DFT results

With r2SCAN, we obtain for delta′-NbN (space group P63/mmc) (-1.2% biaxial strain in the (0001) plane) a V/N of 10.5 A^3/atom. In the lab, unstrained NbN (P63/mmc) shows a volume of 10.55 Å³/atom (diffraction). Calculations on Al (space group Fm-3m) (-1% biaxial strain in the (110) plane) with r2SCAN (remark: doubtful: the k-mesh, or the interpolation on it, may be too coarse) yield a λ of 0.361 and an electronic mean free path at T = 300 K of 28.40 nm. As measured, unstrained Al (Fm-3m) has an electron–phonon coupling constant of 0.39 (empirical value). With PBEsol, we obtain for NiAl (space group R3̄m) a V/N of 12.6 A^3/atom. When NiAl (Pm-3m) is measured, the volume is 11.96 Å³/atom (diffraction). With LDA, we obtain for cubic antiperovskite Sr₃NBi a V/N of 26.8 A^3/atom.